Calculations on the orthorhombic W2MoSi6(001) surface in C222 (t_film = 6.6 Å) with DFT-PBEsol yield an E_vac − EF of 4.32 eV.
Calculations on the B2 RuTi(110) surface (t_film = 6.5 Å) with DFT-PBEsol yield an E_vac − EF of 4.67 eV.
With DFT-PBEsol, we obtain for the trigonal SrSi2(11-20) surface in P-3m1 (t_film = 9.9 Å) an E_vac − EF of 3.54 eV.
Calculations on a sheet of C in Fmmm (5 layers) with DFT-PBE yield an E_vac − EF of 4.24 eV. As measured, C (bilayer graphene on H-terminated SiC, P63/mmc) has a work function of 4.92 eV (few layers, 2 layers, frequency-modulated Kelvin probe force microscopy).
Calculations on the FeB-type HfSi(001) surface in Pnma (t_film = 15.6 Å) with DFT-PBEsol yield an E_vac − EF of 4.10 eV.
Calculations on the rhombohedral TiNbRu4Al2(11-20) surface in R-3m (t_film = 4.3 Å) with DFT-PBEsol yield an E_vac − EF of 4.67 eV.
With DFT (LDA), we obtain for a two-dimensional structure of monoclinic SbTaSe4 in Cm (thickness 1 layer) an E_vac − EF of 5.65 eV.
With DFT-r2SCAN, we obtain for the tetragonal LiTiO2(100) surface in I4_1/amd (t_film = 4.1 Å) an E_vac − EF of 1.65 eV.
With AM05, we obtain for the hexagonal Mg2Sc(10-10) surface in P6_3/mmc (t_film = 8.3 Å) an E_vac − EF of 2.85 eV.
Calculations on a slab cut parallel to the (10-10) plane of CuNiTe2 (t ≈ 7 Å, outermost Te atoms replaced with S) with DFT-PBE yield an E_vac − EF of 5.29 eV.
Calculations on the tetragonal Mn2Sb(100) surface in P4/nmm (t_film = 9.7 Å) with DFT-r2SCAN (remark: not the ground state; doubtful: the cells may differ in a second way, such as a distortion that only some of them made, so their differences needn't come from the stated change) yield an E_vac − EF of 4.11 eV.
With DFT-PBEsol, we obtain for a neutral gallium-site vacancy (V(Ga)) in a sheet of GaSe (supercell size: 32 atoms) (remark: doubtful) an E_vac − EF of 5.54 eV.
Calculations on the tetragonal CuAuSn(001) surface in I4/mmm (t_film = 12.8 Å) with DFT-PBEsol yield an E_vac − EF of 4.61 eV.
Calculations on the (001) surface of MoSi2-type Hf2Cu in I4/mmm (16.8 Å film) with DFT-PBE yield an E_vac − EF of 3.90 eV.
Calculations on the orthorhombic HfPdSi(001) surface in Pnma (t_film = 15.2 Å) with PW91 yield an E_vac − EF of 3.52 eV.
With rev-vdW-DF2, we obtain for a two-dimensional structure of trigonal Ge2SbScSe5 in P3m1 (2 ML) (remark: doubtful) an E_vac − EF of 4.24 eV.
With DFT-PBEsol, we obtain for the (010) surface of Ag2Ni3Sn2 in Cm (6.0 Å film) an E_vac − EF of 4.52 eV.
Calculations on a two-dimensional structure of tetragonal SnCuO2 in P4mm (2 ML) with PBE+U+D3 yield an E_vac − EF of 4.90 eV.
With DFT (LDA), we obtain for a two-dimensional structure of CdI2-type PtSe2 (4 ML) an E_vac − EF of 5.04 eV.
With PBE+rVV10L, we obtain for a sheet of TaAsBr in R3m (1 layer) (remark: doubtful) an E_vac − EF of 3.91 eV.
With DFT-PBEsol, we obtain for the NaCl-type GdS(110) surface (t_film = 5.9 Å) (remark: not the ground state) an E_vac − EF of 2.76 eV.
With DFT (LDA), we obtain for the trigonal Ni2In3(0001) surface in P-3m1 (t_film = 15.8 Å) an E_vac − EF of 4.49 eV.
With DFT-PBE, we obtain for the (110) surface of NbNiSi in F-43m (10.0 Å film) an E_vac − EF of 4.53 eV.
With DFT-PBEsol, we obtain for the fcc Cu(001) surface (t_film = 7.1 Å) an E_vac − EF of 4.61 eV. In experiments on it, the work function is 4.59 eV (fcc, single crystal, (001) face).